Calculated properties

[DFT (r2SCAN)] hexagonal TiS in P63/mmc, #194, (10-10) surface, 5.5-Å-thick slab: DOS within ~0.2 eV of EF = 0.540 states/eV per atom
[DFT (r2SCAN)] cubic ordered Al0.25Ga0.75P in P-43m, #215: E_f = -0.58 eV per atom
[DFT (PBE)] orthorhombic ordered Hf0.5Ti0.5N in Pmmn, #59, zirconium-on-titanium substitution (Zr_Ti), substituted fraction x = 1/8: DOS within ~0.4 eV of EF = 0.340 states/eV per atom
[DFT (PBEsol)] rhombohedral Hf2Zr2TiN5 in R-3m, #166, boron-on-nitrogen substitution (B_N) (next to 3 Hf and 3 Zr), 6.67% B-doped: unit cell dimension a = 3.176 Å, lattice constant c = 38.77 Å, ⟨d⟩ from the doped site to its 6 NNs = 2.282 Å, relative change in mean atomic volume = 1.289 %
[DFT (PBE)] tetragonal ordered In0.5Ga0.5Bi in P42/nmc, #137, (0 0 1) surface, 4.9-Å-thick slab (remark: doubtful): DOS within ~0.2 eV of EF = 0.347 states/eV per atom
[DFT-LDA] Ag2CuAl2 in Immm, (010) surface, 3.9 Å film (remark: doubtful: it includes the strain energy of another functional's geometry): surface energy per unit area = 1.41 J m⁻²
[DFT (PBE)] rutile HfO2 in P42/mnm, #136, (0 0 1) surface, 8.1-Å-thick slab: average nearest-neighbor distance ⟨dNN⟩ = 2.010 Å, separation of the film's two opposite outermost atomic planes = 6.428 Å, shortest interatomic distance = 1.956 Å
[LAK] orthorhombic ordered W0.5Mo0.5O3 in Amm2, #38, atomically thin sheet, 1-layer: theoretical lowest direct band-gap energy E_dir = 1.331 eV
[DFT (PBEsol)] Nb, (1 1 0) surface, 13.9-Å-thick slab: workfunction = 4.63 eV [lab value: work function 4.63 eV ((110) face)]
[r2SCAN+D3(BJ)] monoclinic Hf2Sn2S3Te5 in Pm, #6: average distance between Te and its 3 nearest neighbours = 2.910 Å
[HSE06@PBE] wurtzite MgSe in P63mc, (10-10) surface, 11.0 Å film: EA = 3.29 eV
[DFT (PBE)] monoclinic YNbO4 in P21/c, #14: E_f = -3.12 eV per atom
[DFT (PBE)] bixbyite In2O3, zinc-on-indium substitution (Zn_In) (site 2 of 2), substituted fraction x = 1/16: total magnetization of the cell = 0.999 μB, largest on-site spin moment = 0.083 μB
[rev-vdW-DF2] orthorhombic ordered W0.5Mo0.5Se2 in Pmmn, #59, atomically thin sheet, 3L: ionization potential (IP) = 5.14 eV
[DFT-LDA] trigonal Cs2MgCdBr6 in P-3m1, #164, (10-10) surface, 13.1-Å-thick slab: EA = 2.82 eV
[DFT (r2SCAN)] alpha-Bi2Se3, atomically thin sheet, 1-layer: EA = 4.93 eV